Calculated properties

1. Cu2ZnO4 [I41/a, tetragonal], +0.5% biaxial strain parallel to (110): PBEsol calculated VBM–CBM gap 0.0 eV
2. PbTi2SnO6 [P4mm]: r²SCAN (remark: doubtful) conduction-band effective mass 1.04 m₀
3. Pb3BiSb5Te12, sheet: r²SCAN enthalpy of formation -0.2 eV/atom
4. Na6ZnSn2 [C2/m, monoclinic]: PET-OMat-S (machine-learned potential) mean atomic volume 29 Å^3/atom [experiment: volume = 28.26 Å³/atom (293 K, diffraction)]
5. Fe3NiB2 [Fmm2, orthorhombic], +1.12% [001]/[100] shear strain: PBEsol nearest-neighbor distance averaged over all atoms 2.121 Å, shortest Ni–neighbor distance in the first coordination shell 2.133 Å, longest Ni bond length in the first coordination shell 2.676 Å
6. CdHgZnSe3 [P3m1, trigonal]: MACE-MPA-0 (machine-learned potential) lowest optical phonon frequency at Γ (imaginary shown as negative) 24.00 cm^-1
7. ordered Hf0.25Zr0.75C [C2/m, monoclinic], +1.5% biaxial strain parallel to (010): PBE (remark: doubtful: the k-mesh, or the interpolation on it, may be too coarse) DOS within ~0.2 eV of EF 0.150 states/eV per atom
8. RhAl2Ni [P3m1, trigonal]: r²SCAN (remark: doubtful: it includes the strain energy of another functional's geometry) enthalpy of formation -0.3 eV/atom
9. AlGaNP [Pm], +2.25% shear strain between [001] and [100]: PET-OMat-S (machine-learned potential) energy relative to the unstrained structure 1.287 meV/atom, τ_shear 1.133 GPa
10. antiperovskite MnFe3N, uniaxial [110] strain of -3%, laterally clamped: WC net magnetic moment μ 0.9 μB per atom
11. Mg2Zn2S3Se [P3m1, trigonal]: MACE-MPA-0 (machine-learned potential) mean atomic volume 23 Å^3/atom
12. cubic lanthanum aluminate, uniaxial [110] strain of +1.5%: GW (G₀W₀@PBE) calculated lowest direct bandgap 4.750 eV [experiment: unstrained LaAlO3 (perovskite, R-3c): band gap = 5.6 eV]
13. NbVSi2 [Pmmm, orthorhombic]: r²SCAN DOS within ~0.2 eV of EF 0.605 states/eV per atom
14. ordered W0.25Mo0.75Te2 [Pm, monoclinic], P = 2 GPa: PBE+D3(BJ) DOS within ~0.4 eV of EF 0.352 states/eV per atom
15. SnGe7SSe7 [Pm], +1.5% uniaxial strain along [001]: rVV10 a-axis length 4.480 Å, unit cell dimension b 3.964 Å, length of lattice vector c 22.93 Å, crystallographic density Dx 4.943 g/cm^3, nearest-neighbor distance averaged over all atoms 2.611 Å, shortest Se–neighbor distance in the first coordination shell 2.605 Å
16. InGaS2 [P-6m2], +2% biaxial strain in the (0001) plane: PET-OMAD-S+D3(BJ) (machine-learned potential) energy relative to the unstrained structure 5.910 meV/atom, ⟨σ∥⟩ (tension positive) 2.083 GPa
17. Hf2GeSiO8 [P3m1, trigonal]: PBE0@PBE calculated lowest direct bandgap 6.313 eV
18. SrRu2HfO6 [Fm-3m, cubic]: TPSS (remark: doubtful: it includes the strain energy of another functional's geometry) enthalpy of formation -1.4 eV/atom
19. WMoS2Se2 [P3m1, trigonal], -3% biaxial strain parallel to (0001): PBE+D3(BJ) mean atomic volume 18 Å^3/atom
20. ordered Sn0.5Ge0.5C7 [P-42m, tetragonal]: PET-OMat-S (machine-learned potential) bulk modulus B 285 GPa
21. ordered Al0.25In0.75 [Pm-3m, cubic]: PBE (remark: without LO-TO splitting) maximum zone-center phonon frequency (no LO-TO splitting) 131 cm^-1
22. LaYAl2O6 [R32, rhombohedral]: PET-MAD-S 1.6 (machine-learned potential) mean atomic volume 11 Å^3/atom
23. tetragonal lead titanate, -0.8% biaxial strain parallel to (110): PBE+U calculated lowest direct bandgap 2.889 eV
24. Sc5Si3 [P63/mcm, hexagonal]: LDA (VWN) calculated VBM–CBM gap 0.0 eV [experiment: band gap = 0 eV (metallic, no gap)]
25. LiPb [Fdd2]: PBE+D3(BJ) enthalpy of formation -0.2 eV/atom [experiment: LiPb (β-brass type, Pm-3m): formation enthalpy = -61.2 kJ/mol, or -0.317 eV/atom (298 K)]
26. ordered In0.75Al0.25N [Pm, monoclinic], +3% biaxial strain parallel to (001): PET-OMAD-S (machine-learned potential) mean atomic volume 15 Å^3/atom
27. Na3Bi2 [C2/c, monoclinic]: vdW-DF-cx (remark: doubtful: it includes the strain energy of another functional's geometry) enthalpy of formation -0.3 eV/atom
28. LaIr3B2 [P6/mmm, hexagonal]: r²SCAN (remark: doubtful) nearest-neighbor distance averaged over all atoms 2.382 Å
29. NiBi2SiO6 [R3, rhombohedral]: PBEsol mean atomic volume 11 Å^3/atom
30. Mo2S2SeTe [P3m1, trigonal], -0.5% biaxial strain parallel to (0001): PBE0 calculated VBM–CBM gap 1.5 eV
31. Mg7Ti [Fm-3m, cubic]: PBE bulk modulus B 42 GPa
32. Ag5CuGe2 [Pmm2]: PBE (remark: doubtful: it includes the strain energy of another functional's geometry) enthalpy of formation 0.1 eV/atom